DFT results

Crystal, Symmetry, Case, Functional, Result, measured
Pd, Fm-3m, -, BLYP, density of electronic states g(E) within roughly 0.2 eV on either side of the Fermi level 2.348 states/eV per atom; ⟨v_F⟩ 2.563 10⁵ m/s; arithmetic mean of the Voigt and Reuss shear moduli 27.63 GPa; modulus of elasticity (Hill average) 77.55 GPa; c11 153.3 GPa; c12 123.9 GPa, "shear modulus 50 GPa (fcc, 298 K, annealed), Young's modulus 123 GPa (fcc), C11 224 GPa (fcc), C12 176.1 GPa (0 K, adiabatic)"
KZnAs, P63/mmc, -, DFT (PBEsol), c33 42.16 GPa; c44 15.38 GPa; ν (Hill average) 0.214; longitudinal wave speed c_L in a polycrystal 4.227 km s⁻¹; v_t (polycrystal) 2.549 km s⁻¹; Debye temperature from elastic constants 283.8 K, -
dirhodium phosphide, Fm-3m, -, DFT (PBE), density of electronic states g(E) within roughly 0.2 eV on either side of the Fermi level 0.326 states/eV per atom; ⟨v_F⟩ 8.403 10⁵ m/s, -
TiCuAl, I4mm, -, PET-OMAD-S (machine-learned potential), arithmetic mean of the Voigt and Reuss shear moduli 58.76 GPa; modulus of elasticity (Hill average) 151.4 GPa; ν (Hill average) 0.288; longitudinal wave speed c_L in a polycrystal 6.028 km s⁻¹; v_t (polycrystal) 3.287 km s⁻¹; Debye temperature from elastic constants 451.9 K, -
potassium tantalate, Pm-3m, -2% equibiaxial strain in (001), DFT (r2SCAN), mean atomic volume 12.3 Å3/atom, "unstrained KTaO3 (Pm-3m): volume 12.69 Å³/atom (298 K, diffraction)"
half-Heusler LiInGe, F-43m, -, vdW-DF-cx, density of electronic states g(E) within roughly 0.2 eV on either side of the Fermi level 0.035 states/eV per atom, -
Zr₃CN₂, I4/mmm, -, PET-OMat-S (machine-learned potential), mean atomic volume 12.4 Å3/atom, -
zinc oxide, -, under an applied pressure of 2.5 GPa, DFT (PBEsol), cell parameter a 3.220 angstrom; cell parameter along the c axis 5.196 angstrom; density ρ 5.792 g/cm³; mean distance to the closest neighbouring atom 1.963 angstrom; minimum first-shell coordination distance d_min of O 1.963 angstrom; longest O–X distance (X = first-shell neighbor) 1.969 angstrom, "ZnO (P63mc) at ambient pressure: a = 3.249, c = 5.206 Å; ZnO (zincite, P63mc) at ambient pressure: density 5.606 g/cm³"
ordered Ga₀.₅Al₀.₅P, P3m1, -1% equibiaxial strain in (0001), GFN1-xTB (tight binding), mean atomic volume 21.6 Å3/atom, -
Mo₃Ag, Pm-3n, -, DFT (PBEsol), theoretical band gap 0.00 eV, -
Sc₂InN₃, I4/mmm, -, DFT (PBEsol), arithmetic mean of the Voigt and Reuss shear moduli 132.3 GPa; modulus of elasticity (Hill average) 325.2 GPa; c11 400.9 GPa; c12 84.29 GPa; c13 122.8 GPa, -
ordered Al₀.₅Ga₀.₅Sb, P-4m2, -, DFT (PBE), GaSb–AlSb mixing energy (F-43m endmembers as reference) 3.158 meV atom⁻¹, -
YScTa₂O₈, P2, -, DFT (PBEsol), v_t (polycrystal) 2.642 km s⁻¹; Debye temperature from elastic constants 384.7 K, -
GaBPSb, P3m1, -, HSE06@PBE, theoretical band gap 1.26 eV, -
cobalt monogermanide, Pm-3m, -, AM05, density of electronic states g(E) within roughly 0.2 eV on either side of the Fermi level 0.883 states/eV per atom; ⟨v_F⟩ 2.927 10⁵ m/s; spin polarization near E_F -48.55 %; maximum site-projected spin moment 0.616 μ_B; ħω_p (directional average) 5.953 eV; directionally averaged resistivity–mean free path product 7.945 10⁻¹⁶ Ω m², -
indium phosphide, -, under uniaxial strain of -2.4% in the [111] direction, GFN1-xTB (tight binding), ΔE vs. the undeformed cell 4.057 meV atom⁻¹; uniaxial stress (tension positive) -2.037 GPa, -
CsK₂P, Fm-3m, -, WC, softest optical mode frequency at q = 0 (negative if unstable) 66.20 cm^-1, -
Li₂CuAs, P6₃/mmc, -, PET-OMAD-S (machine-learned potential), ΔE_f -0.51 eV atom⁻¹, -
zinc-blende ZnS, F-43m, "+2.4% biaxial strain parallel to (001), zero out-of-plane strain", DFT (LDA), "ΔE vs. the undeformed cell 12.10 meV atom⁻¹; average in-plane normal stress (+ tensile, − compressive) 4.096 GPa", -
wurtzite zinc selenide, -, -, DFT (PBEsol), theoretical minimum vertical band gap 1.285 eV, "band gap 2.8 eV (wurtzite, 300 K, direct)"
bcc rubidium, -, under an applied pressure of 4.5 GPa, DFT (PBEsol), cell parameter a 4.616 angstrom; density ρ 2.886 g/cm³; mean distance to the closest neighbouring atom 3.998 angstrom; minimum first-shell coordination distance d_min of Rb 3.998 angstrom; longest Rb–X distance (X = first-shell neighbor) 3.998 angstrom; relative change in volume ΔV/V_0 -42.93 %, "Rb (bc cubic, Im-3m) at ambient pressure: density 1.53 g/cm³ (293 K); Rb (α, cI2, Im-3m) at ambient pressure: a = 5.703 Å (298 K)"
PbGaSiH, P3m1, -, DFT (PBE), mean atomic volume 19.0 Å3/atom, -
strontium iodide, Fm-3m, -, PET-OMAD-S (machine-learned potential), arithmetic mean of the Voigt and Reuss shear moduli 8.06 GPa; modulus of elasticity (Hill average) 21.59 GPa; c11 51.02 GPa; c12 8.12 GPa; c44 3.59 GPa; ν (Hill average) 0.340, -
delafossite CuLaO₂, R-3m, -, AM05, effective mass of electrons 0.71 mₑ, -